DFT results

GW (G0W0@PBE) gives ordered In0.25Ga0.75P (space group R3m) a computed smallest direct gap of 1.913 eV.
LDA predicts that CaH2GeO4 (space group I-42d) (at 6 GPa) has a computed smallest direct gap of 4.399 eV.
PBEsol predicts that barium indium niobate (space group P4/mmm) (+3% biaxial strain in the (001) plane, other dimensions held) has a computed smallest direct gap of 1.395 eV.
HSE06 gives BiCuSeO (space group P4/nmm) a computed smallest direct gap of 1.199 eV.
PBEsol gives tetragonal PbTiO3 (space group P4mm) (+2.4% uniaxial strain along [100], other dimensions held) a computed smallest direct gap of 2.318 eV.
PBE predicts that In2Ga3AsN4 (space group P1) (+2.4% uniaxial strain along [001]) has a computed smallest direct gap of 0.248 eV.
LDA predicts that BaCaHf2O6 (space group P4/mmm) has a computed smallest direct gap of 3.597 eV.
rSCAN predicts that marcasite-type RuTe2 (space group Pnnm) has a computed smallest direct gap of 1.240 eV.
PBE gives tetragonal germanium dioxide a computed smallest direct gap of 1.201 eV. Experiment gives it a band gap of 4.6 eV (rutile).
GW (G0W0@LDA) predicts that ordered CsCl0.5Br0.5 (space group P4/mmm) (+1.2% biaxial strain in the (001) plane) has a computed smallest direct gap of 6.963 eV.
PBE+D3(BJ) predicts that ordered W0.5Mo0.5Se2 (space group P-6m2) (-2.25% uniaxial strain along [0001]) has a computed smallest direct gap of 1.296 eV. When unstrained W0.5Mo0.5Se2 (alloy, P63/mmc) is measured, the smallest direct gap is 1.56 eV (optical absorption at room temperature).
HSE06@PBE predicts that NaLiTaNbO6 (space group R3) has a computed smallest direct gap of 5.111 eV.
r2SCAN predicts that scandium oxide (space group R-3c) has a computed smallest direct gap of 4.854 eV. Experimentally, Sc2O3 (Ia-3) has a band gap of 6.3 eV.
PBE gives ordered Ge0.25Si0.75O2 (space group C2/m) (+2% biaxial strain in the (100) plane) a computed smallest direct gap of 3.369 eV.
HSE06 predicts that SnPbSeTe (space group R3m) has a computed smallest direct gap of 0.605 eV.
PBE0@PBE gives BiPSe4 (space group Cmcm) a computed smallest direct gap of 1.794 eV.
PBEsol predicts that Y2In3Al2N7 (space group R3m) has a computed smallest direct gap of 1.598 eV.
PBE gives Al2PAs (space group R3m) (-2% biaxial strain in the (0001) plane) a computed smallest direct gap of 2.141 eV.
vdW-DF-cx predicts that Na2SnHfO4 (space group Cm) (on the lattice of Cu2SnHfO4) has a computed smallest direct gap of 1.392 eV.
PW91 predicts that SrPbTi2O6 (space group P4/mmm) has a computed smallest direct gap of 1.978 eV.
SCAN gives K2CuBiI6 (space group Fm-3m) a computed smallest direct gap of 1.278 eV.
PBE predicts that Sc2GaN3 (space group P-6m2) (P3m1 order with 33% unlike pairs) has a computed smallest direct gap of 0.656 eV.
HSE06 gives Al4PAs3 (space group Amm2) (-2.4% biaxial strain in the (001) plane) a computed smallest direct gap of 2.211 eV.
GLLB-SC gives HfOS (space group P213) a computed smallest direct gap of 5.452 eV.